GGA-PBEsol run on B20-type RhGe finished: volume = 14.4 Å³ per atom [lab value: RhGe (Pnma): volume 15.01 Å³/atom (diffraction)]
PBE+D3(BJ) run on GaAlN2(11-20) (P3m1, no. 156), 7.9-Å-thick slab finished: electron affinity = 3.48 eV
r²SCAN run on RhIr3O8 (P2/m), neutral N interstitial, 24-atom cell finished: density of states within about 0.4 eV of the Fermi level = 0.449 states/eV per atom
GGA-PBE run on TiMoAlC (P-6m2, no. 187), neutral Al on the Mo site, cell size N_atoms = 32 finished: density of states within about 0.4 eV of the Fermi level = 0.460 states/eV per atom
r²SCAN run on rock-salt MgO finished: energy of formation = -3.04 eV per atom [lab value: formation enthalpy -143.84 kcal/mol (periclase)]
PET-OMat-S+D3(BJ) (machine-learned potential) run on ZrGeTe4 (Cmc21) finished: volume = 28.2 Å³ per atom [lab value: volume 29.04 Å³/atom (150 K, diffraction)]
MACE-MPA-0+D3(BJ) (machine-learned potential) run on MnBi2Se2Te2 (R3m, no. 160) (remark: without LO-TO splitting) finished: top optical phonon = 180 cm⁻¹
GGA-PBE run on Hf2CuAl3 (R-3m), Pb substituting for Al, 1 in 12 finished: substitution energy = 1.84 eV